With r2SCAN meta-GGA, we obtain for CdCu2GeTeSe3 in Cm, #8 (constrained to the MgCu2GeTeSe3 lattice) a calculated minimum direct band gap of 0.170 eV.
With r2SCAN+SOC, we obtain for Sn2PbSi5 in P-42m, #111 (uniaxial [001] strain of -0.75%) (remark: doubtful: the gap is so narrow that the bands may be crossed or inverted) a calculated minimum direct band gap of 0.111 eV.
With HSE06 hybrid DFT, we obtain for Mg2ZnN2 in C2/m, #12 a calculated minimum direct band gap of 1.712 eV, an arithmetic mean of the Voigt and Reuss shear moduli of 46.77 GPa, an E_VRH of 121.7 GPa, a Hill-averaged Poisson ratio of 0.301, an aggregate compressional wave velocity VP of 6.811 km s⁻¹ and a transverse acoustic velocity vT in polycrystalline form of 3.635 km s⁻¹.
Calculations on MgZnSe2 in R3m, #160 (at p = 6 GPa) with DD-r2SCANH yield a calculated minimum direct band gap of 3.658 eV.
With TPSSh, we obtain for BeCdSn2As4 in I-4, #82 a calculated minimum direct band gap of 0.689 eV.
Calculations on CdTe (strained +3.38% in shear between [001] and [110]) with r2SCANh yield a calculated minimum direct band gap of 1.547 eV. In experiments on unstrained CdTe (F-43m), the band gap is 1.44 eV.
Calculations on CaCdSn3O8 in Cm, #8 (constrained to the SrCaSn3O8 lattice) with B3LYP yield a calculated minimum direct band gap of 3.710 eV.
With M05-2X, we obtain for Na2Li2BaP2 in R-3m a calculated minimum direct band gap of 3.672 eV.
Calculations on chalcopyrite CuGaTe2 in I-42d (+1.5% uniaxial strain along [110]) with MGGAC yield a calculated minimum direct band gap of 1.435 eV. In the lab, unstrained CuGaTe2 (chalcopyrite, I-42d) shows a band gap of 1.23 eV.
Calculations on RhAsSe in P213, #198 (biaxial ε∥ = +0.75%, (111) plane) with HSE06 hybrid DFT yield a calculated minimum direct band gap of 1.960 eV.
With rSCAN, we obtain for LaInTe2 in R3m, #160 (uniaxial [11-20] strain of -1%) a calculated minimum direct band gap of 1.681 eV.
With GLLB-SC, we obtain for CsMgI3 in P63/mmc, #194 a calculated minimum direct band gap of 5.892 eV. Measurements on it find a band gap of 4.8 eV (CsNiCl3 type, approximate value).